Calculated properties

monoclinic SrMg$_{4}$S$_{5}$ (C2/m, #12) by DFT (PBEsol) -> calculated band gap 3.01 eV
trigonal ordered TiMoS$_{2.5}$Te$_{1.5}$ (P3m1, #156) by rVV10 -> density of states within about 0.4 eV of the Fermi level 0.511 states/eV per atom, shear modulus (Hill average) 15.79 GPa, Young's modulus (Hill average) 42.10 GPa, elastic constant C11 96.13 GPa, elastic constant C12 54.11 GPa, elastic constant C13 15.35 GPa
HfPtNi2 (P4/mmm), on the lattice of HfPtPd2 by BEEF-vdW (remark: without LO-TO splitting) -> top optical phonon 146 cm⁻¹
tetragonal NiPt$_{5}$Fe$_{2}$ (I4/mmm, #139), -3.6% biaxial strain in the (001) plane by DFT-LDA -> net moment 1.05 μB per atom
tetragonal Ni$_{2}$Cu$_{2}$Al (I4/mmm, #139), +1% biaxial strain in the (001) plane by DFT (PBEsol) -> density of states within about 0.2 eV of the Fermi level 0.460 states/eV per atom, energy relative to the unstrained cell 0.719 meV/atom, mean in-plane stress, positive in tension 0.886 GPa
hexagonal Zr$_{2}$Sn (P6$_{3}$/mmc, #194) by WC -> volume 21.6 Å³ per atom
orthorhombic ordered CuIn$_{0.5}$Ga$_{0.5}$SeS (Fmm2, #42), -0.75% uniaxial strain along [010] by DFT (PBEsol) -> volume 21.0 Å³ per atom
rhombohedral RuPdO$_{2}$ (R-3m, #166) by HSE06 hybrid DFT (remark: without LO-TO splitting) -> top optical phonon 704 cm⁻¹
tetragonal ScPd$_{2}$Cu (I4/mmm, #139) by PET-OMat-S (machine-learned potential) -> elastic constant C44 71.78 GPa, Poisson's ratio (Hill average) 0.325, longitudinal speed of sound in a polycrystal 4.864 km/s, transverse speed of sound in a polycrystal 2.479 km/s, elastic Debye temperature 331.5 K
Li2BiIO6 (Fm-3m) by HSE06 hybrid DFT (remark: doubtful: two programs disagree under PBEsol) -> energy of formation -0.88 eV per atom
tetragonal CoSi$_{2}$ (I4/mcm, #140), at 6 GPa by HSE06 hybrid DFT -> volume 11.4 Å³ per atom [experimental value: CoSi2 (Fm-3m) at ambient pressure: volume 12.87 Å³/atom (diffraction)]
monoclinic Na$_{2}$Ge$_{2}$O$_{5}$ (C2/m, #12) by MACE-MPA-0 (machine-learned potential) -> bulk modulus 64 GPa